DFT results

formula	symmetry	system	method	volume [Å³ per atom]	lab value
Ga4SbSi3P3N12	P-43n, No. 218	-	r2SCAN	13	-
ZnMo2O4	F-43m	no spin	r²SCAN+U	11	-
AlGaMgO4	P4122, No. 91	-	r2SCAN	10	-
Ta2Hf2CaSr2O12	P1, No. 1	-	r2SCAN	13	-
WIn2O4	Cm, No. 8	spin-paired calculation	r2SCAN	21	-
Ni2Co3Fe3	R-3m, No. 166	-	r2SCAN	11	-
Ru3HoB2	P6/mmm, No. 191	-	r2SCAN	13	volume = 13.01 Å³/atom (diffraction)
Mg3PN	R-3c, No. 167	-	r2SCAN	14	-
Tc3Ge	P63/mmc, No. 194	spin-paired calculation	r2SCAN	14	-
Ta3GdO6	P6322, No. 182	-	r2SCAN	13	-
BNH	C2/m, No. 12	-	r²SCAN+rVV10	9	-
Cu3LiH4	Pnma, No. 62	-	HSE06	9	-
rock-salt AgF	-	-	r²SCAN+rVV10	15	volume = 14.89 Å³/atom (diffraction)
AlSi3C3N	R3m, No. 160	-	HSE06	10	-
CoTiSe	R3m	-	r2SCAN	15	-
LuKO2	R-3m, No. 166	-	HSE06	15	-
cinnabar HgTe	P3121, No. 152	-	r2SCAN	33	HgTe (F-43m): volume = 33.85 Å³/atom (diffraction)
BaSbI	P21/m	-	r²SCAN+rVV10	38	-
CoRu3	P-6m2	-	r2SCAN	13	-
Sr4Bi3PaO12	P-1	-	HSE06	16	-
TiLaO2N	I212121, No. 24	-	r2SCAN	12	-
InCsTe2	C2/c, No. 15	-	r²SCAN+rVV10	43	volume = 42.56 Å³/atom (293 K, diffraction)
WNbGeSi3	P4mm, No. 99	-	r2SCAN	14	-
BiTlBa	P3m1, No. 156	-	r²SCAN+rVV10	37	-
Ge4MoO11	P-1, No. 2	-	PBEsol	10	-
SrO	P63/mmc, No. 194	-	r²SCAN+rVV10	17	SrO (Fm-3m): volume = 17.18 Å³/atom (diffraction)
InCd2Ag3	P-3m1, No. 164	-	r2SCAN	19	-
Cr3KS3	P63/m, No. 176	-	r2SCAN	21	-
Os4Re4Ge3Si10	C2/c, No. 15	-	r2SCAN	14	-
TlSbS4	Pcca, No. 54	-	r²SCAN+rVV10	25	-
Pb5VNb2Te2	P4/mmm, No. 123	-	r²SCAN+rVV10	26	-
BaGaBO3F2	P63/m, No. 176	-	r2SCAN	12	volume = 12.54 Å³/atom (diffraction)